Calculated properties

## PtIrSi2 (Pmn21), (100) surface, 7.1 Å film
revPBE results
electron work function: 4.64 eV

## Co2NiSi6 (#139), (100) face, 5.6 Å thick
DFT-PBE results
electron work function: 4.94 eV

## gold dioxide, (001)-oriented film, ~7 Å thick, outermost Au replaced by Sb
DFT-PBEsol results
remark: doubtful
electron work function: 6.01 eV

## Fe2CoNi (#123), (110) face, 4.0 Å thick
DFT (LDA) results
electron work function: 5.18 eV

## YMnAl (P4/nmm), (100) surface, 8.4 Å film
DFT (LDA) results
electron work function: 3.40 eV

## zirconium nitride, (10-10)-oriented film, ~8 Å thick, outermost N replaced by P
DFT-PBEsol results
electron work function: 4.88 eV

## AuBi2, (111) film, about 8 Å thick
RPBE results
electron work function: 3.65 eV

## IrPdSi2 (#31), (100) face, 8.7 Å thick
DFT-PBEsol results
electron work function: 4.85 eV

## AlCu (Pmmn), (001) surface, 10.3 Å film
DFT-PBE results
electron work function: 4.21 eV

## half-Heusler YNiBi (F-43m), (110) surface, 6.8 Å film
DFT-r2SCAN results
remark: doubtful
electron work function: 3.65 eV

## Sc2In, (10-10)-oriented film, film thickness ~9 Å
revPBE results
electron work function: 3.56 eV

## FeSi-type RuSi (P213), (001) surface, 7.0 Å film
DFT-PBEsol results
electron work function: 4.80 eV

## cadmium oxide (#225), (001) face, 21.5 Å thick
PBE+D3(BJ) results
electron work function: 5.02 eV

## CoWP (Pnma), (001) surface, 13.4 Å film
DFT (LDA) results
electron work function: 4.61 eV

## rhodium, (111) face, 10.9 Å thick
DFT-PBEsol results
electron work function: 5.29 eV
lab value: work function 5.46 eV (single crystal, (111) face, recommended value from a review of measurements)

## delta-titanium hydride (#225), (111) face, 10.2 Å thick
DFT-r2SCAN results
electron work function: 4.09 eV